formula, symmetry, functional, cell volume per atom [Å³ per atom], lab value
La3CuSiS7, P63, r2SCANh, 22.6, -
Mn3Fe4Pd8Al9, P4/mmm, r²SCAN, 13.6, -
Mn7S2Cl10, C2/m, r2SCAN+U, 23.0, -
stannite copper magnesium tin selenide, -, r²SCAN, 24.0, -
CsLaTiO4, P21, HSE, 21.9, -
Re2CoB2, Immm, r²SCAN, 9.8, -
SrCa2SnS4, P4/mmm, r²SCAN, 24.7, -
strontium iron molybdenum oxide, I4/m, GGA-PBE, 12.6, Sr2FeMoO6 (I4/mmm): volume = 12.28 Å³/atom (diffraction)
barium tungsten oxide, P6222, r²SCAN, 23.0, -
NbOBr2Cl, C2, r2SCAN+rVV10, 25.2, -
MnBeSb, R3m, r²SCAN, 17.5, -
Cu3Au-type MnPt3, -, GGA-PBE, 15.1, volume = 14.80 Å³/atom (diffraction)
SrCu2Al, R-3m, GGA-PBE, 21.6, -
EuCu4As2, R-3m, r2SCAN+rVV10, 15.9, volume = 16.71 Å³/atom (diffraction)
MnFe4F15, C2/c, r2SCAN+U, 12.8, -
CsCl-type rubidium iodide, Pm-3m, r²SCAN, 43.5, RbI (Fm-3m): volume = 49.47 Å³/atom (diffraction)
CoBe5, F-43m, GGA-PBE, 8.1, -
LiCuNb2S4, Pmma, r2SCAN+rVV10, 15.4, -
Fe2O(PO4), I41md, r2SCAN+U, 11.3, "Fe2O(PO4) (I41/amd): volume = 11.08 Å³/atom (293 K, diffraction)"
TiMn4Co10Ge5, I4/m, r²SCAN, 11.7, -
HfTeSe, P3m1, r²SCAN, 29.5, -
CsAlGeO4, P31c, GGA-PBE, 17.6, -
LaAgOSe, Cmme, r²SCAN, 21.0, -
CH4O2Se, P-1, r2SCAN+rVV10, 10.2, -